| crystal | symmetry | system | method | remark | result | lab value |
|---|---|---|---|---|---|---|
| trigonal BaSrAg2Ga2 | P-3m1 | - | r²SCAN+SOC | - | calculated band-gap energy 0.00 eV | - |
| orthorhombic Ti4AuAg | Cmmm | - | r²SCAN | without LO-TO splitting | ω_max(Γ) 300 cm^-1 | - |
| monoclinic MgCdHgS3 | Cm | - | r²SCAN | - | formation energy per atom -0.90 eV per atom | - |
| monoclinic B2ClBr5 | Pm | - | r²SCAN+D3(BJ) | without LO-TO splitting | ω_max(Γ) 891 cm^-1 | - |
| BeCu2SiTe4 | I-4 | - | PBEsol | - | orientationally averaged effective hole mass (harmonic average) 0.197 m0; G_VRH 31.61 GPa; isotropic Young's modulus in the Voigt–Reuss–Hill (VRH) scheme 81.07 GPa; single-crystal elastic constant C11 90.85 GPa; single-crystal elastic constant C12 47.91 GPa | - |
| cubic antiperovskite Ca3GeO | Pm-3m | -0.75% uniaxial strain along [001] | PBEsol | - | minimum optical phonon frequency ω_min at the Γ point (imaginary modes negative) 104.1 cm^-1 | - |
| orthorhombic Y2In3Al3 | Pmmm | - | r²SCAN+SOC | - | mean density of states in a window of roughly ±0.2 eV centred on E_F 0.409 states/eV per atom | - |
| rhombohedral W2TiSi2C5 | R3m | +3% uniaxial strain along [0001], other dimensions held | r²SCAN+rVV10 | - | mean density of states in a window of roughly ±0.2 eV centred on E_F 0.333 states/eV per atom; strain energy E_s 13.37 meV per atom; stress along the uniaxial loading direction (positive for tension) 11.84 GPa | - |
| tetragonal NbPd2Cu | P4/mmm | - | HSE06 | doubtful: the cell is unstable against strain in DFT | single-crystal elastic constant C11 179.2 GPa; single-crystal elastic constant C12 128.3 GPa; single-crystal elastic constant C13 192.0 GPa; single-crystal elastic constant C33 192.7 GPa; single-crystal elastic constant C44 -35.74 GPa | - |
| body-centered cubic tungsten | - | - | PBEsol | - | ρ(300 K) 5.1 μΩ·cm | resistivity = 5.3 μΩ cm |
| HfAu2In | P4/mmm | - | r²SCAN+SOC | - | formation energy per atom -0.39 eV per atom | - |
| tetragonal Ti2Pt2Ni2InAl | P-4m2 | at 6 GPa | r²SCAN | - | mean density of states in a window of roughly ±0.2 eV centred on E_F 0.745 states/eV per atom | - |
| hexagonal Ti2RhC | P63/mmc | on the lattice of V2RhC | r²SCAN | - | average nearest-neighbour interatomic distance 2.183 Å; ⟨d⟩ from the Ti site to its 3 NNs 2.045 Å | - |
| monoclinic ZrMoS4 | Pm | +1.5% biaxial strain in the (001) plane | r²SCAN+D3(BJ) | - | minimum optical phonon frequency ω_min at the Γ point (imaginary modes negative) 109.7 cm^-1 | - |
| Cu3AsSe4 | P-43m | at 1.5 GPa | PBEsol | - | minimum optical phonon frequency ω_min at the Γ point (imaginary modes negative) 56.17 cm^-1 | - |
| A15 V3Sn | - | -0.5% uniaxial strain along [110] | r²SCAN | - | average volume per atom 15.0 Å3/atom | unstrained V3Sn (Pm-3n): volume = 15.23 Å³/atom (diffraction) |
| tetragonal MgHf2In3 | P4/mmm | - | r²SCAN | - | lattice parameter a 3.126 Å; unit cell dimension c 13.32 Å; density ρ 9.256 g/cm3; average nearest-neighbour interatomic distance 3.112 Å; Hf–neighbour distance averaged over the 12 closest atoms 3.120 Å | - |
| rhombohedral HgZn4STe4 | R3m | -0.5% uniaxial strain along [1-100] | PET-MAD-S 1.6 (machine-learned potential) | without LO-TO splitting | ω_max(Γ) 295 cm^-1 | - |
| hexagonal CrPb2 | P6222 | - | r²SCAN | not the ground state | mean density of states in a window of roughly ±0.2 eV centred on E_F 0.507 states/eV per atom; spin polarization near E_F 9.77 %; maximum local spin moment 4.389 μ_B | - |
| monoclinic Be2F3I | Cm | - | LDA | - | formation energy per atom -2.62 eV per atom | - |
| triclinic LiAgSc2Se3Te | P1 | - | r²SCAN | - | electron effective mass 1.10 m0 | - |
| HfTaSi | P4/nmm | - | HSE06 | - | calculated band-gap energy 0.00 eV | - |
| hexagonal delafossite YCuO2 | - | +1.2% shear strain between [11-20] and [1-100] | AM05 | - | strain energy E_s 0.409 meV per atom; τ_shear 0.708 GPa | - |
| monoclinic Sr2ZnPBi | P21/m | - | r²SCAN | - | electron effective mass 0.53 m0 | - |